DFT results

PBEsol+U+V (U and V by linear response) gives Ca1 Fe1 O1 S1 [P6<sub>3</sub>mc] an E<sub>g</sub> (PBEsol+U+V) of 2.84 eV. As measured, Ca1 Fe1 O1 S1 (P63mc) has a band gap of 1.43 eV (polar hexagonal layered, CaZnOS type, powder, diffuse reflectance UV-visible spectroscopy).

PBEsol+U+V (U and V by linear response) gives Sr2NbMoO6 [P21/c] (element: Mo) an E<sub>g</sub> (PBEsol+U+V) of 1.85 eV.

PBEsol+U+V (U and V by linear response) gives NaCuFe2S4 [Pmn21] (element: Fe) an E<sub>g</sub> (PBEsol+U+V) of 1.12 eV.

PBEsol+U+V (U and V by linear response) gives Cr1 Ge2 O6 [Amm2] (element: Cr) an E<sub>g</sub> (PBEsol+U+V) of 0.78 eV.